First-principles data

rock-salt ScN [Fm-3m], -2.25% biaxial strain in the (001) plane, other dimensions held by PET-MAD-S 1.6 (machine-learned potential) (remark: without LO-TO splitting) -> highest-frequency Γ mode without LO–TO splitting 431 cm^-1; vs experimental value: ScN (Fm-3m): highest zone-centre phonon 340.7 cm⁻¹ (film, spectroscopic ellipsometry)
Al₃La₂Pb [Pmm2] by PET-OMat-S (machine-learned potential) (remark: without LO-TO splitting) -> highest-frequency Γ mode without LO–TO splitting 385 cm^-1
InS, sheet by CHGNet 0.3.0 (machine-learned potential) (remark: without LO-TO splitting) -> highest-frequency Γ mode without LO–TO splitting 198 cm^-1
AgAlCoTi [P4mm] by PBEsol (remark: without LO-TO splitting) -> highest-frequency Γ mode without LO–TO splitting 317 cm^-1
CrS₂Se₂W [P3m1], -1% biaxial strain parallel to (0001) by PBE+D3(BJ) (remark: without LO-TO splitting) -> highest-frequency Γ mode without LO–TO splitting 470 cm^-1
C₂Cs₂Pt [P-3m1] by PBEsol (remark: without LO-TO splitting) -> highest-frequency Γ mode without LO–TO splitting 1796 cm^-1; vs experimental value: highest zone-centre phonon 1835 cm⁻¹ (powder, Raman)
CaGa₂P₂ [P6₃/mmc] by WC (remark: without LO-TO splitting) -> highest-frequency Γ mode without LO–TO splitting 328 cm^-1
Sb₂Te₃ [R-3m], -2% biaxial strain parallel to (0001) by PBE+D3(BJ) (remark: without LO-TO splitting) -> highest-frequency Γ mode without LO–TO splitting 175 cm^-1; vs experimental value: unstrained Sb2Te3 (R-3m): highest zone-centre phonon 166.4 cm⁻¹ (Raman)